Calculated properties

Q: What does PET-MAD-S 1.6 (machine-learned potential) give for Hg3CdSTe3 (R3m, rhombohedral)?
A: The C44 is 10.54 GPa, the Poisson's ratio νH in the Hill approximation is 0.361, the longitudinal sound velocity vl (polycrystalline) is 2.877 km s⁻¹, the aggregate shear-wave velocity VS is 1.342 km s⁻¹ and the Debye temperature (elastic) is 140.3 K.

Task: estimate the PBEsol+DMFT result for TiSc2N3 (P-3m1, trigonal).
Answer: largest long-lived d-shell local moment in the paramagnetic state 0.089 μB, largest instantaneous d-electron local moment 1.370 μB and QP mass enhancement 1.118

Task: estimate the WC result for Cu2ScGaS4 (I-4).
Answer: E_f -0.91 eV per atom

Q: What does PBEsol give for ordered Ge0.5Si0.5O2 (Cmmm, orthorhombic) ((001) in-plane biaxial strain of -2%)?
A: The volume per atom is 8.4 A^3/atom.

Task: estimate the LDA result for CsCl-type CoSi (Pm-3m) (+6.75% shear strain between [001] and [110]).
Answer: lowest ω_opt(Γ) (< 0 if imaginary) 210.9 1/cm

Task: estimate the r2SCAN result for Zn4OTe3 (P-43m) (+3% biaxial strain in the (001) plane).
Answer: mass density 5.723 g/cm^3, mean distance to the closest neighbouring atom 2.307 Å, d_min(O–first shell) 2.094 Å, longest O–neighbour distance in the first coordination sphere 2.094 Å and εzz (z normal to the (001) plane) -3.711 %

Task: estimate the PET-OMat-S (machine-learned potential) result for Ni2Ag3 (R-3m).
Answer: E_f 0.23 eV per atom

Task: estimate the MS1 result for InCuAuHf (F-43m, cubic).
Answer: DOS near EF (about ±0.2 eV) 0.314 states/eV per atom and Fermi velocity averaged over the Fermi surface 7.493 10⁵ m/s

Q: What does DD-r2SCANH give for Al4InP3As2 (R3m, rhombohedral)?
A: The calculated energy gap is 2.10 eV.

Q: What does LAK give for InPdCuY (F-43m, cubic) (remark: doubtful: it includes the strain energy of another functional's geometry)?
A: The E_f is -0.52 eV per atom.

Task: estimate the vdW-DF3-opt2 result for Cd3SeC3 (P-6m2, hexagonal).
Answer: E_f 0.80 eV per atom

Q: What does rev-vdW-DF2 give for Al9Mo2Nb (Fmmm, orthorhombic)?
A: The calculated energy gap is 0.00 eV.

Q: What does r2SCAN give for HgTa8 (I4/mmm, tetragonal) (remark: without LO-TO splitting)?
A: The highest optical phonon frequency at Γ is 184 1/cm.

Task: estimate the PBEsol result for ScGe2NbO8 (I-4).
Answer: static dielectric constant 23.8

Task: estimate the EV93 result for AlMn5 (P4/mmm, tetragonal).
Answer: magnetic moment per atom 1.32 Bohr magnetons per atom

Task: estimate the r2SCAN result for Zn2RhBa (R-3m, rhombohedral).
Answer: DOS near EF (about ±0.2 eV) 0.506 states/eV per atom, Drude plasma energy ħω_p averaged over directions 4.216 eV, in-plane Drude plasma frequency 4.948 eV, c-axis unscreened plasma energy 2.090 eV, direction-averaged resistivity scaling figure of merit (ρ0λ) 17.27 10⁻¹⁶ Ω m² and ρλ perpendicular to the c-axis 12.89 10⁻¹⁶ Ω m²

Q: What does optB88-vdW give for NaLiSrBr4 (Cm)?
A: The volume per atom is 31.0 A^3/atom.

Q: What does BLYP give for Pt4Ti3 (I4/mmm, tetragonal)?
A: The DOS near EF (about ±0.2 eV) is 0.785 states/eV per atom.

Experimentally, unstrained Si (4-layer polytype, P63/mmc) has a band gap of 1.2 eV (optical transmission).
Q: What does HSE06 give for lonsdaleite silicon ((10-10) in-plane biaxial strain of -1.5%)?
A: The calculated energy gap is 0.71 eV.

Q: What does PET-OMAD-S (machine-learned potential) give for CaAs2O6 (P-31m, trigonal)?
A: The C44 is 45.43 GPa, the Poisson's ratio νH in the Hill approximation is 0.280, the longitudinal sound velocity vl (polycrystalline) is 6.726 km s⁻¹, the aggregate shear-wave velocity VS is 3.717 km s⁻¹ and the Debye temperature (elastic) is 542.4 K.

Experiment gives PtCo (P4/mmm) a net moment of 1.2 μB/atom.
Task: estimate the PBEsol+SOC result for fct PtCo.
Answer: magnetic moment per atom 1.10 Bohr magnetons per atom

Task: estimate the PET-MAD-S 1.6 (machine-learned potential) result for RhRuBa2Ge2 (P-4m2, tetragonal).
Answer: E_f -0.65 eV per atom

Q: What does MACE-MPA-0 (machine-learned potential) give for In2Zn2MgO6 (R3m, rhombohedral) (+2% biaxial strain in (11-20), no Poisson relaxation)?
A: The E_strain is 8.372 meV per atom and the mean biaxial stress (tension positive) is 4.843 GPa.

Q: What does PET-MAD-S 1.6 (machine-learned potential) give for ordered Zr0.75Ti0.25Si (Cm, monoclinic)?
A: The VRH shear modulus G is 87.88 GPa, the VRH Young's modulus is 216.1 GPa, the highest Gamma-point phonon wavenumber of the calculated cell is 421.4 1/cm, the ΔE_mix vs. Cmcm ZrSi and Cmcm TiSi is 29.47 meV per atom, the Poisson's ratio νH in the Hill approximation is 0.230 and the longitudinal sound velocity vl (polycrystalline) is 6.882 km s⁻¹.

Q: What does PET-OMat-S (machine-learned potential) give for WCoN2 (P6_3mc, hexagonal) (remark: not the ground state)?
A: The lowest ω_opt(Γ) (< 0 if imaginary) is 48.45 1/cm.

Measurements on Bi2O2Se (I4/mmm) find a Poisson's ratio of 0.36, a longitudinal speed of sound of 3541 m/s, or 3.541 km/s and a transverse speed of sound of 1637 m/s.
Q: What does PBEsol give for bismuth oxyselenide (I4/mmm, tetragonal)?
A: The C33 is 126.6 GPa, the C44 is 18.58 GPa, the Poisson's ratio νH in the Hill approximation is 0.326, the longitudinal sound velocity vl (polycrystalline) is 3.724 km s⁻¹, the aggregate shear-wave velocity VS is 1.891 km s⁻¹ and the Debye temperature (elastic) is 239.7 K.

Task: estimate the GAM result for ScRbGeCl6 (P312, trigonal).
Answer: bulk modulus B0 17 GPa

Task: estimate the r2SCAN result for TaLi7O6 (R3, rhombohedral) ((0001) in-plane biaxial strain of -2.4%) (remark: without LO-TO splitting).
Answer: highest optical phonon frequency at Γ 780 1/cm

Q: What does DD-PBE0 give for Ca2PF (Pmmn, orthorhombic)?
A: The calculated minimum direct band gap is 2.216 eV.

Task: estimate the r2SCAN result for MoZnN2 (P6_3mc, hexagonal) (remark: without LO-TO splitting).
Answer: highest optical phonon frequency at Γ 870 1/cm

Q: What does LAK give for Sn3P4 (P-43m, cubic)?
A: The calculated energy gap is 1.43 eV.

Q: What does CAM-B3LYP+SOC give for Y2Sc2AlN5 (R3m) (+1% uniaxial strain along [1-100])?
A: The calculated minimum direct band gap is 4.966 eV, the E_strain is 0.995 meV per atom and the σ (uniaxial, tension positive) is 2.613 GPa.